Calculated properties

rhombohedral Mg1 S4 Zn3 (R3m)
functional: hybrid DFT (HSE06)
lowest optical-branch frequency at the BZ center (negative for an imaginary mode): 53.22 1/cm

monoclinic Hf1 O8 Ti1 Zr2 (Pm), (001) biaxial strain, ε = +3%
functional: DFT (r2SCAN)
theoretical minimum direct band gap: 3.974 eV

InY2AlN4 (I-4)
functional: vdW-DF3-opt2
remark: doubtful
hole effective mass (harmonic mean over directions): 2.099 mₑ

cubic Ag1 Ge1 La1 Sr1 (F-43m)
functional: r2SCAN-L
remark: doubtful
mean density of states in a window of roughly ±0.2 eV centred on EF: 0.362 states/eV per atom
avg. Fermi velocity vF: 3.323 10⁵ m/s

tetragonal Cl4 N1 Re1 (I4), at a pressure of 2 GPa
functional: r2SCAN+rVV10
a-axis lattice constant: 7.910 angstrom
lattice parameter c: 3.956 angstrom
density ρ: 4.589 g/cm^3
average distance from each atom to its closest neighbor: 2.079 angstrom
min. Re–1NN distance: 1.668 angstrom
longest Re–neighbour distance in the first coordination sphere: 1.668 angstrom
measured: Cl4 N1 Re1 (I4) at ambient pressure: a = 8.267, c = 4.051 Å (crystal structure determination)

tetragonal Ag1 Al2 Li1 S4 (I-4)
functional: DFT (PBEsol)
mean atomic volume: 20 Å³/atom

hexagonal Ga1 K1 Sn1 (P63/mmc)
functional: PET-MAD-S 1.6+D3(BJ) (machine-learned potential)
compression modulus: 26 GPa

tetragonal Hf1 Mo1 Pt1 Ti1 (I4/mmm)
functional: mBEEF
theoretical band gap: 0.0 eV